DFT results

TM predicts that CrMnSb2O8 (Cmmm) (remark: not the ground state) has a maximum local spin moment of 3.613 μ_B.

DFT-r2SCAN gives VMo2CrO6 (#146) (remark: doubtful) a maximum local spin moment of 2.198 μ_B.

PBEsol+SOC predicts that CsVMo2O8 (#147) has a maximum local spin moment of 1.586 μ_B and a max. abs. orbital moment on a single atom of 0.056 μ_B.

MGGAC predicts that CrF5 (chromium(V) fluoride) (#57) has a maximum local spin moment of 1.022 μ_B.

PBEsol+U predicts that CrAsSe (#29) has a maximum local spin moment of 3.274 μ_B.

DFT-PBEsol gives a Ta-for-Y substitution (Ta_Y) (site 2 of 3) in monoclinic yttrium sesquioxide (1 in 18) (remark: doubtful) a maximum local spin moment of 0.595 μ_B.

DFT-PBEsol gives K2PuCl6 (110) (#12) (11.7 Å film) a maximum local spin moment of 3.949 μ_B.

HISS predicts that BaReF6 (#166) has a maximum local spin moment of 1.839 μ_B.

DFT-PBEsol gives RbCuMnS2 (I-4m2) a maximum local spin moment of 4.047 μ_B.

DFT-r2SCAN gives a S-for-I substitution (S_I) (next to 4 K and 2 Na) in K3Na2I5 (#71) (1 in 15) (remark: doubtful: two programs disagree under PBEsol) a maximum local spin moment of 0.808 μ_B.

HSEsol predicts that a sheet of VTeSe4 (C2/m) (3 layers) has a maximum local spin moment of 1.745 μ_B.

optB86b-vdW gives a neutral Rh vacancy (V_Rh) in ScRhZn4 (#216) (24-atom cell) a maximum local spin moment of 0.081 μ_B.

DFT-HSE06 gives CuPbF6 (#148) a maximum local spin moment of 0.875 μ_B.

vdW-DF2 predicts that a (010)-oriented surface of sanguite (potassium trichloridocuprate(II)) (#14) (13.7 Å film) (remark: not the ground state) has a maximum local spin moment of 0.492 μ_B.

DFT-r2SCAN gives Pd2Co2Ni2Ge3 (#38) a maximum local spin moment of 1.465 μ_B.

DFT-PBEsol predicts that a (001) slab of RbTiSe2 (about 8 Å thick (on the ordered crystal's own axes), with S for the outermost Se) has a maximum local spin moment of 0.717 μ_B.

DFT-PBEsol gives the (010) surface of Na2CuF4 (P21/c) (13.8 Å film) a maximum local spin moment of 0.704 μ_B.

DFT-PBEsol gives the (110) surface of NpTe (Fm-3m) (10.8 Å film) a maximum local spin moment of 4.040 μ_B.

HSE06+D3 predicts that a sheet of PbMnBr4 (P2/m) (1 layer) has a maximum local spin moment of 4.582 μ_B.

DFT-PBEsol predicts that SrCrMn2F8 (100) (#65) (3.5 Å film) (remark: not the ground state) has a maximum local spin moment of 4.162 μ_B.

PBEsol+U predicts that MnIn2HfO6 (#146) has a maximum local spin moment of 4.671 μ_B.

DFT-r2SCAN predicts that a neutral Nb vacancy (V_Nb) in TiNbO4 (#51) (24-atom cell) (remark: doubtful) has a maximum local spin moment of 0.382 μ_B.

HSE03 predicts that a sheet of MgMoF6 (C2/m) (2 layers) has a maximum local spin moment of 1.273 μ_B.

optB86b-vdW gives KAgOsCl6 (#149) a maximum local spin moment of 1.345 μ_B.

DFT-PBEsol predicts that InMnVF6 (P312) has a maximum local spin moment of 4.322 μ_B.

DFT-PBEsol gives the (100) surface of HoVO4 (I41/amd) (7.1 Å film) a maximum local spin moment of 3.852 μ_B.

DFT-r2SCAN gives a Pd-for-Co substitution (Pd_Co) (site 3 of 3) in Mn3Co4Pt (#115) (1 in 16) (remark: doubtful) a maximum local spin moment of 3.934 μ_B.

DFT-PBEsol gives MnGa2S3Te (P1) a maximum local spin moment of 4.085 μ_B.

DFT-PBEsol gives a (11-20) slab of FrCrSe2 (about 8 Å thick (on the ordered crystal's own axes), with Cs for the outermost Fr) a maximum local spin moment of 3.070 μ_B.

DFT-PBEsol predicts that a (0001)-oriented surface of NpCl3 (neptunium(III) chloride) (#176) (6.3 Å film) has a maximum local spin moment of 3.756 μ_B.

DFT-r2SCAN predicts that a W-for-Ge substitution (W_Ge) (6-fold site) in γ-trigermanium tetranitride (1 in 24) (remark: doubtful) has a maximum local spin moment of 1.020 μ_B.

AM05+U gives rosiaite-type manganese(II) antimonate a maximum local spin moment of 4.653 μ_B. When MnSb2O6 (P321) is measured, the ordered moment is 4.12 μB (for Mn, 6 K, neutron powder diffraction).